AK13 gives RbLiGeF6 in P312, trigonal a calculated minimum direct band gap of 8.551 eV.
M11 predicts that Al2CS in P-4m2, tetragonal (4.5 GPa) has a calculated minimum direct band gap of 7.207 eV.
DD-RSH-CAM+SOC gives CsTlCu2Br3Cl in P1, triclinic a calculated minimum direct band gap of 5.071 eV.
LDA predicts that Ag2Al2Se3Te in C2, monoclinic (under biaxial strain of -2% in the (001) plane) has a calculated minimum direct band gap of 1.201 eV.
AM05 predicts that Bi2VSbO8 in I-4, tetragonal (20 GPa) has a calculated minimum direct band gap of 1.931 eV.
r2SCAN predicts that SiC in Imm2 (remark: doubtful: the gap is so narrow that the bands may be crossed or inverted) has a calculated minimum direct band gap of 0.686 eV. Experimentally, SiC (3C, F-43m) has a smallest direct gap of 6.0 eV (298 K).
mBEEF gives Pb2CdS2Se in Cm, monoclinic (under biaxial strain of +1% in the (001) plane) a calculated minimum direct band gap of 1.664 eV.
HSE06 predicts that FrHO in Cmc21, orthorhombic has a calculated minimum direct band gap of 4.552 eV.
LDA (VWN) predicts that ZnAt2 in P-3m1, trigonal has a calculated minimum direct band gap of 1.286 eV.
TASK predicts that Al5P3BiSb in R3m, rhombohedral (shear strain of +3.6% between the [1-100] and [0001] directions) has a calculated minimum direct band gap of 1.002 eV.
WC gives GeSi2 in P-3m1, trigonal (1 GPa) a calculated minimum direct band gap of 1.161 eV.
HSE06 gives Ba2AgPO6 in I4/m, tetragonal a calculated minimum direct band gap of 1.434 eV.
MN12-SX predicts that SrCdO2 in P4/mmm, tetragonal has a calculated minimum direct band gap of 2.178 eV.
DD-RSH-CAM predicts that CaMg2N2 in P-3m1 has a calculated minimum direct band gap of 3.565 eV. Experiment gives CaMg2N2 (P-3m1) a band gap of 3.2 eV (trigonal P-3m1, powder, 300 K, diffuse reflectance).
HSE06 predicts that Sb3O4I in P4/mmm has a calculated minimum direct band gap of 2.138 eV and a harmonic average of the effective mass of holes over crystal directions of 0.573 m_0.
LC-ωPBE gives Sn5SSe4 in I4/mmm, tetragonal a calculated minimum direct band gap of 3.504 eV.